Simulation summary

CuPt-ordered InGaSb2 [R3m] (at 2 GPa) was studied in PBEsol, where its volume equals 30.4 Å³ per atom. Na2PdC2 [P-3m1] (at 5 GPa) was studied in BLYP, where its volume equals 16.9 Å³ per atom. Within PET-OMAD-S (machine-learned potential), rhombohedral Ag2Cu2Al [R3m] is found to have a volume of 14.4 Å³ per atom. CoNi3GeSi3 [Pm] was studied in MACE-MPA-0 (machine-learned potential), where its volume equals 12.3 Å³ per atom. rhombohedral zinc silicon nitride [R3m] was studied in LDA, where its volume equals 10.2 Å³ per atom. Within LDA, CdI2-type titanium ditelluride is found to have a volume of 25.4 Å³ per atom. Measurements on TiTe2 (P-3m1) find a volume of 26.76 Å³/atom (diffraction). Within rev-vdW-DF2, tetragonal molybdenum mononitride [I4/mmm] is found to have a volume of 11.6 Å³ per atom. As measured, MoN (P63mc) has a volume of 10.01 Å³/atom (diffraction). tetragonal ordered Sn0.5Ge0.25Si0.25 [P-4m2] (external pressure of 6 GPa) was studied in PBEsol, where its volume equals 25.4 Å³ per atom.